Computed values

Pb$_{3}$Sn (P$\bar{4}$m2) | HSE06 | theoretical band gap 0.00 eV
Al$_{6}$InP$_{7}$ (Imm2) | LDA | theoretical band gap 1.23 eV
LaOBr (P4/nmm) | evGW0@PBEsol | theoretical band gap 7.38 eV; vs experiment: band gap 5.35 eV (powder, diffuse reflectance)
NaBiZr2O6 (R3) | MGGAC | theoretical band gap 3.94 eV
Mg2ZnCdSe4 (I-4) | HSE06 | theoretical band gap 2.73 eV
VCl$_{2}$ (C2/m), shear strain of +1.5% between the [010] and [001] directions | HISS | theoretical band gap 5.43 eV
GaTi$_{2}$ (I4/mmm) | HSE06 | theoretical band gap 0.00 eV
Ga$_{4}$N$_{3}$Sb (Pm) | r²SCAN | theoretical band gap 0.00 eV
Hg3ZnS4 (I-42m) | HSE06 | theoretical band gap 0.99 eV
BeS (P4$_{2}$/mnm), ε$_{biax}$ = +1.5% in the (001) plane | B3PW91 | theoretical band gap 4.79 eV; vs experiment: unstrained BeS (F-43m): band gap 5.5 eV
Pd$_{4}$ZrMg$_{3}$ (P4/mmm) | PBEsol | theoretical band gap 0.00 eV
Mo3S2SeTe3 (Cm), at 6 GPa | r2SCAN+D3(BJ) | theoretical band gap 0.49 eV